First-principles data

Crystal & Symmetry & System & Method & Volume [Å^3/atom] & expt. \\
\hline
Al₆ScInN₈ & #156 & - & PET-MAD-S 1.6 (machine-learned potential) & 12 & - \\
Rh₂PtNi₅ & #139 & - & r2SCAN & 12 & - \\
MoPdNi2Ge2 & P4mm & -0.5% uniaxial strain along [001] & r2SCAN & 14 & - \\
GeSn₄SeTe₄ & #107 & - & HISS & 30 & - \\
Sc2Ru2Al & Immm & - & PBEsol & 17 & - \\
PbSe₂ & #140 & under 0.5 GPa & LDA & 25 & - \\
CdCN₂ & #166 & uniaxial strain ε = -1.5% along [112̄0] & PBEsol & 13 & unstrained CdCN2 (R-3m): volume 13.10 Å³/atom (diffraction) \\
YSH & #194 & - & SCAN+rVV10 & 15 & - \\